First-principles data

compound, symmetry, case, method, remark, calculated lowest direct band-gap energy E_dir [eV], lab value
ordered Si₀.₂₅Ge₀.₇₅, P3m1, +1% biaxial strain in the (0001) plane, GFN1-xTB (tight binding), doubtful: the gap is so narrow that the bands may be crossed or inverted, 0.120, -
SrTiN₂, P4/nmm, at 10 GPa, HSE06, -, 1.763, "SrTiN2 (P4/nmm) at ambient pressure: band gap 1.63 eV (polycrystal, optical absorption edge)"
Ba₃P₆N₈O₆, P3̄, +4.5% shear strain between [1-100] and [11-20], PBE, -, 4.692, -
Sc₃AlO₆, R3, -, RPBE, -, 4.385, -
germanium nitride, P31c, -1.6% biaxial strain in the (0001) plane, PBE, -, 2.355, -
InBN₂, P4̄m2, +1.5% uniaxial strain along [110], LDA, -, 0.893, -
bismuth niobate, Cmmm, -, HSE06, -, 2.399, "BiNbO4 (P-1): band gap 3.36 eV (powder, diffuse reflectance)"
α-germanium selenide, Pnma, -0.75% uniaxial strain along [001], LDA, doubtful: it relaxed to a cell whose proportions differ from the given one's by over 8%, 0.717, "unstrained GeSe (orthorhombic layered, Pnma): smallest direct gap 1.21 eV (300 K, photoreflectance)"
Al₅InN₆, C2/m, -, SCAN, -, 4.072, -
InGa₃SeS₃, P3m1, "-3% uniaxial strain along [0001], other dimensions held", r2SCAN0, -, 2.838, -
ordered In₀.₅Ga₀.₅N, P6₃mc, at 8 GPa, PBE, -, 0.241, "In0.5Ga0.5N (alloy, wurtzite, P63mc): band gap 1.75 eV (film, 295 K, optical absorption)"
KAg₂PS₄, I4̄2m, on the lattice of KAg2SbS4, LDA, -, 1.531, -
HfSi₂N₄, Cc, -1.2% uniaxial strain along [100], PBE, -, 2.051, -
SnSi₁₁, R3, +1.5% biaxial strain in the (0001) plane, LAK, -, 1.331, -
ordered Ga₀.₅Sc₀.₅N, P3m1, on the lattice of GaAlN2, HSE06, -, 4.562, -
ZnPtF₆, R3̄, -0.5% uniaxial strain along [11-20], PBEsol, -, 2.135, -